Computed values

Calculations on Ti2SnC MAX phase [P63/mmc] with optB86b-vdW yield a bulk modulus of 144 GPa. In the lab, it shows a bulk modulus of 152 GPa (MAX phase).
Calculations on buetschliite (K₂Ca(CO₃)₂) with BLYP yield a bulk modulus of 37 GPa. Experiment gives K2Ca(CO3)2 (R-3m) a bulk modulus of 48.8 GPa (single crystal, 298 K, single-crystal synchrotron XRD in helium to 6 GPa).
Calculations on monoclinic ZrO2 [P21/c] with BLYP yield a bulk modulus of 180 GPa. Measurements on ZrO2 (P21/c) find a bulk modulus of 159 GPa (powder, 298 K, synchrotron X-ray diffraction under hydrostatic pressure).
With vdW-DF-cx, we obtain for orthorhombic LaGaO₃ a bulk modulus of 171 GPa. Experimentally, it has a bulk modulus of 172 GPa (isothermal equation of state from diffraction to 2.2 GPa).
Calculations on WB₄ [P6₃/mmc, #194] with rev-vdW-DF2 yield a bulk modulus of 297 GPa. When WB4 (hexagonal hP10, P63/mmc) is measured, the bulk modulus is 262.5 GPa (single crystal, 295 K, single-crystal X-ray diffraction under pressure to 54 GPa).
With revPBE+D3, we obtain for CaB6 [Pm-3m] a bulk modulus of 155 GPa. Experiment gives it a bulk modulus of 170 GPa (powder, synchrotron XRD in a diamond anvil cell at room temperature).
With DFT-PBEsol, we obtain for RbCaF₃ [Pm3̄m, #221] a bulk modulus of 53 GPa. As measured, RbCaF3 (Pm-3m) has a bulk modulus of 50.33 GPa (perovskite, 298 K, adiabatic, ultrasonic pulse).
Calculations on Cu3SbSe4 [I-42m] with BEEF-vdW yield a bulk modulus of 53 GPa.